In the lab, Mo0.5W0.5Se2 (monolayer, P63/mmc) shows an optical gap of 1.57 eV (monolayer, 300 K, photoluminescence).
Task: estimate the HSE06@PBE result for a freestanding sheet of MoSe₄W (space group Pmma) (2 layers).
Answer: theoretical band-gap energy 1.72 eV

Task: estimate the PBE+D3(BJ) result for zirconium tetrachloride (space group P2/c).
Answer: theoretical band-gap energy 3.56 eV

Q: What does HSE06@PBE give for Bi₄GeSnTe₈ (space group C2/m)?
A: The theoretical band-gap energy is 0.69 eV.

Q: What does SCAN give for Cr₂Hf₃N₈Ti₃ (space group Immm)?
A: The theoretical band-gap energy is 0.00 eV.

Task: estimate the LDA result for the (11-20) surface of ilmenite-type LiAsO3 (space group R-3) (7.2 Å film).
Answer: theoretical band-gap energy 2.74 eV

Q: What does HSE06 give for a freestanding sheet of MoSeTe (space group Pm) (1 layer)?
A: The theoretical band-gap energy is 1.84 eV.

Task: estimate the HSE06@PBE result for an Al₂As₃In₃P₂(010) slab (space group Cm) (4.1 Å film).
Answer: theoretical band-gap energy 2.48 eV

Measurements on bulk In (I4/mmm) find a band gap of 0 eV (a metal, no gap).
Q: What does r²SCAN+D3(BJ) give for an indium(101̄1) slab (space group R3̄m) (8.6 Å film)?
A: The theoretical band-gap energy is 0.00 eV.

Measurements on bulk In3Y (Pm-3m) find a band gap of 0 eV (a metal, no gap).
Task: estimate the r²SCAN+rVV10 result for a L12 In₃Y(111) slab (5.3 Å film).
Answer: theoretical band-gap energy 0.00 eV

Task: estimate the PBE result for indium tantalate (space group Cmcm).
Answer: theoretical band-gap energy 2.92 eV

In experiments on bulk Fe (Im-3m), the band gap is 0 eV (a metal, no gap).
Q: What does PW91 give for an iron(110) slab (space group Fm3̄m) (10.8 Å film) (remark: doubtful)?
A: The theoretical band-gap energy is 0.00 eV.

Q: What does HSE06@PBE give for a freestanding sheet of GaSSeTl (space group P3m1) (2 layers)?
A: The theoretical band-gap energy is 0.74 eV.